La2 Na1 S6 Ta1 (space group P2₁/c) by r2SCAN (remark: doubtful) → electron effective mass 0.78 m_e
Al3 As4 B1 (space group Amm2) by HSEsol → calculated band gap 1.16 eV
KTaO3 (space group Pm-3m), started as Pm-3m by DSH → calculated smallest direct gap 4.914 eV [lab value: smallest direct gap = 4.35 eV (single crystal, spectroscopic ellipsometry)]
Al1 Ca1 Co3 Zn1 (space group P2/m) by PET-OMat-S (machine-learned potential) (remark: without LO-TO splitting) → highest zone-center phonon 356 cm-1